ZnPb3S4 (Amm2) / GGA-PBEsol / orientationally averaged effective hole mass (harmonic average) 0.222 mₑ
Hg4SeSPo2 (I-4) / HSE / E_f -0.20 eV atom⁻¹
Sn4S6TeSe (P1) / HSE06+D3(BJ) / B0 38 GPa
Al4S4TeSe (Cm) / r²SCAN+D3(BJ) / effective mass of electrons 0.70 mₑ
Zr2N2S (I4/mmm) / r²SCAN+SOC / E_f -1.78 eV atom⁻¹
Sc3SnTe2 (Immm) / PET-OMAD-S (machine-learned potential) / G_VRH 39.75 GPa / Hill-averaged Young's modulus 99.67 GPa / ν (Hill average) 0.254 / vL (polycrystal) 4.583 km s⁻¹ / polycrystalline shear wave velocity 2.632 km s⁻¹ / elastic Debye temperature θD 299.5 K
PoGa2S4 (I4/m) / r²SCAN (remark: without LO-TO splitting) / top zone-centre optical mode 402 cm⁻¹
GaYO3 (R-3c) / HSE / lowest zone-center optical phonon frequency (negative if imaginary) -118.6 cm⁻¹
Zn2Cu2LaBa (P-3m1) / GGA-PBEsol / E_f -0.16 eV atom⁻¹
TiSc (P-6m2), superlattice period 3 + 3 / GGA-PBEsol / E_f 0.07 eV atom⁻¹
lead metastannate (PbSnO3) (R3m) / r²SCAN (remark: without LO-TO splitting) / top zone-centre optical mode 651 cm⁻¹
Ta4CO (C2/m), constrained to the Ta4CN lattice / r²SCAN / N(E) within ~0.2 eV of EF 0.444 states/eV per atom
In3Au3Pd2 (P-62m) / DFT-LDA / N(E) within ~0.2 eV of EF 0.251 states/eV per atom
Ga2InYN4 (I-4), ε_biax = -3.6% in the (001) plane, all other strains zero / GGA-PBEsol / elastic strain energy 40.20 meV per atom / average in-plane stress (tensile positive) -14.03 GPa
GaAu3Ba (I4mm) / GGA-PBEsol / stiffness matrix element C33 100.3 GPa / stiffness matrix element C44 7.00 GPa / free-carrier plasma energy averaged over all directions 4.402 eV / basal-plane Drude plasma energy ħω_p 4.730 eV / unscreened plasma frequency along c 3.659 eV / direction-averaged ρλ 16.59 10⁻¹⁶ Ω m²
LiCa4B3N6 (Im-3m) / r²SCAN0 / V/N 12.7 A^3/atom; vs experiment: volume = 12.86 Å³/atom (diffraction)
Si3GeS8 (P1) / HSE06+D3(BJ) / V/N 22.2 A^3/atom
AgPdY2 (P4/mmm) / GGA-PBEsol / N(E) within ~0.2 eV of EF 0.767 states/eV per atom / ⟨vF⟩ 5.209 10⁵ m/s / G_VRH 28.81 GPa / Hill-averaged Young's modulus 77.75 GPa / stiffness matrix element C11 118.8 GPa / stiffness matrix element C12 71.41 GPa
CuAgAuPd (P4mm) / optB88-vdW / V/N 15.7 A^3/atom
PtCu2Ti (P4mm) / TM / N(E) within ~0.2 eV of EF 0.786 states/eV per atom / ⟨vF⟩ 3.191 10⁵ m/s
Pb5S4Te (I-4m2) / HSE / calculated lowest direct bandgap 1.018 eV / orientationally averaged effective hole mass (harmonic average) 0.566 mₑ
Al7P4SbAs2 (P1) / DD-r²SCANH / calculated bandgap energy 2.29 eV
GaCuPtMg (F-43m) / WC / calculated bandgap energy 0.00 eV
Ge2Sb2S2Te3 (R3m) / rev-vdW-DF2 / E_f -0.15 eV atom⁻¹